Simulation summary

Formula  Space group  Case  Method  Remark  Cell volume per atom [Å³/atom]  measured
SnAuCd  F-43m, no. 216  -  SevenNet-0 (machine-learned potential)  -  24.6  -
C8H6O4  P-1, no. 2  at p = 2 GPa  rVV10  -  8.5  C8H6O4 (P-1) at ambient pressure: volume 9.85 Å³/atom (298 K, diffraction)
In2Ca3Ge4  C2/m, no. 12  -  GGA-PBEsol  -  23.5  -
Co5Mo  Cmmm, no. 65  +3% biaxial strain parallel to (100)  r2SCAN meta-GGA  -  11.6  -
Mg3P2O8  Cmce  -1% biaxial strain in the (001) plane  GGA-PBEsol  -  9.7  unstrained Mg3P2O8 (P21/c): volume 12.24 Å³/atom (296 K, diffraction)
GaInTa4  C2/m, no. 12  +1% biaxial strain parallel to (001)  CHGNet 0.3.0 (machine-learned potential)  doubtful: it relaxed to a cell whose proportions differ from the given one's by over 8%  18.3  -
C7H4F2Se  P21/m, no. 11  at p = 0.5 GPa  r2SCAN+D4  -  12.9  -
TiRh10Ge5  Pm, no. 6  -  PET-OMAD-S (machine-learned potential)  -  13.8  -
NbCo2  P63/mmc  -0.5% uniaxial strain along [0001]  HSE06 hybrid DFT  doubtful  13.5  unstrained NbCo2 (Fd-3m): volume 12.95 Å³/atom (diffraction)
In2Al4PSb5  Cm  -3.6% biaxial strain in the (001) plane  HSE06 hybrid DFT  -  28.0  -
BiLa2As  P4/mmm, no. 123  at p = 2 GPa  r2SCAN meta-GGA  -  32.3  -
Ga4Zr3  Immm, no. 71  -1% biaxial strain parallel to (001)  GGA-PBEsol  -  18.0  -
C10H8N6  P21, no. 4  at p = 1 GPa  DFT-LDA  -  9.0  C10H8N6 (P21) at ambient pressure: volume 9.85 Å³/atom (296 K, diffraction)
Rh7Ti  Fm-3m, no. 225  -1% biaxial strain parallel to (110)  r2SCAN meta-GGA  -  13.6  -
Hf4Ba5O13  I4/mmm, no. 139  uniaxial [001] strain of +2%  CHGNet 0.3.0 (machine-learned potential)  -  15.8  -
Zr3C4  Immm  -  r2SCAN meta-GGA  -  12.4  -